Simulation summary

ordered ZnTe0.5S0.5 (space group Cm) was studied in GGA-PBEsol, where its V/N equals 23.2 Å3/atom.
Cl8ScTa (space group P2) was studied in PET-OMat-S+D3(BJ) (machine-learned potential), where its V/N equals 26.4 Å3/atom.
Ge2NiPt (space group Pmn21) (+5.4% shear strain between [010] and [001]) was studied in PET-OMat-S (machine-learned potential), where its strain energy E_s equals 11.03 meV atom⁻¹ and its shearing stress (τ) equals 4.208 GPa.
Within GGA-PBEsol, GdNbO4 (space group I41/amd) is found to have a maximum local spin moment of 6.787 μ_B.
Within HSE06@PBE, a two-dimensional (2D) nanosheet of Bi3S6Sb (remark: doubtful) is found to have an ionization energy of 6.52 eV.
ordered MgS0.5Se0.5 (space group P-4m2) (+1.6% uniaxial strain along [001]) was studied in PBE0, where its theoretical electronic band gap equals 4.48 eV.
Within GGA-PBE, sodium cobalt oxide (space group Pmmn) (+2% uniaxial strain along [001]) is found to have a magnetization M of 0.50 μ_B/atom.
Within GGA-PBE, MgZnO2 (space group R-3m) is found to have a lowest zone-centre optic mode frequency (negative when imaginary) of 151.6 cm⁻¹ and a ⟨ε_∞⟩ of 4.067.
Within PBE+D3(BJ), 1T-tantalum(IV) selenide (at 2 GPa) is found to have a density ρ of 9.293 g/cm³, a mean distance to the closest neighbouring atom of 2.585 angstrom and a mean distance d_avg of the 6 nearest atoms from the Ta site of 2.585 angstrom. Measurements on TaSe2 (1T, P-3m1) at ambient pressure find a density of 8.569 g/cm³.
Within PET-OMat-S (machine-learned potential), Au5Sb (space group R32) (+0.8% biaxial strain in the (0001) plane) is found to have a V/N of 19.2 Å3/atom.
ordered Hg0.5Zn0.5S0.75Se0.25 (space group P3m1) was studied in r²SCAN, where its density ρ equals 6.249 g/cm³, its mean distance to the closest neighbouring atom equals 2.439 angstrom, its a equals 4.028 angstrom, its lattice constant c equals 13.38 angstrom and its mean distance d_avg of the 4 nearest atoms from the Hg site equals 2.540 angstrom.
CdO2Sn (space group P4mm) was studied in r²SCAN+D3(BJ), where its a equals 3.886 angstrom, its lattice constant c equals 4.422 angstrom, its density ρ equals 6.543 g/cm³ and its mean distance to the closest neighbouring atom equals 2.185 angstrom.
Within GGA-PBE, GaAlN2 (space group P3m1) (+2% biaxial strain in the (0001) plane, other dimensions held) is found to have a mean distance to the closest neighbouring atom of 1.947 angstrom, a minimum first-shell coordination distance d_min of Al of 1.920 angstrom and a maximum first-shell bond length around aluminum of 1.955 angstrom.
Within PET-MAD-S 1.6 (machine-learned potential), cubic titanium(IV) carbide is found to have a ΔE_f of -1.05 eV atom⁻¹. Measurements on it find a formation enthalpy of -183.8 kJ/mol (face-centred cubic, 298 K).
SnGeF8 (space group C2/m) (-1% uniaxial strain along [010]) was studied in PBE0@PBE, where its theoretical electronic band gap equals 6.54 eV.
Within GGA-PBEsol, ordered Ta0.5Nb0.5C (space group P-6) (+1.6% biaxial strain in the (0001) plane) (remark: doubtful: the cells may differ in a second way, such as a distortion that only some of them made, so their differences needn't come from the stated change) is found to have a V/N of 12.2 Å3/atom.
Ga2O6ScY (space group P-3m1) was studied in SevenNet-0 (machine-learned potential), where its V/N equals 12.1 Å3/atom.
CNTi2 (space group R-3m) (+1.2% uniaxial strain along [1-100]) was studied in PET-OMat-S (machine-learned potential), where its strain energy E_s equals 1.831 meV atom⁻¹ and its stress along the uniaxial loading direction (positive for tension) equals 4.949 GPa.
NiSi (space group Pmmn) was studied in LDA, where its V/N equals 11.0 Å3/atom. Experiment gives NiSi (Pnma) a volume of 12.09 Å³/atom (diffraction).
A two-dimensional (2D) nanosheet of Bi2SbScSe2Te4 (+1.5% biaxial strain in its plane) was studied in GGA-PBE, where its average electron effective mass equals 0.19 m₀.
A two-dimensional (2D) nanosheet of plumbous oxide was studied in GGA-PBE, where its ionization energy equals 4.51 eV.
Within GGA-PBE, OSm (space group Fm-3m) (at 6 GPa) is found to have an a of 4.950 angstrom, a density ρ of 9.111 g/cm³, a mean distance to the closest neighbouring atom of 2.475 angstrom, a minimum first-shell coordination distance d_min of Sm of 2.475 angstrom, a maximum first-shell bond length around samarium of 2.475 angstrom and a relative volume variation of -5.032 %. In experiments on OSm (Fm-3m) at ambient pressure, a = 4.943 Å (powder).
ordered W0.75Mo0.25O3 (space group Pmm2) was studied in GGA-PBEsol (remark: doubtful), where its orientationally averaged effective hole mass (harmonic average) equals 1.645 m₀.
Within LAK, Li3PSeS3 (space group Cm) is found to have a theoretical electronic band gap of 3.07 eV.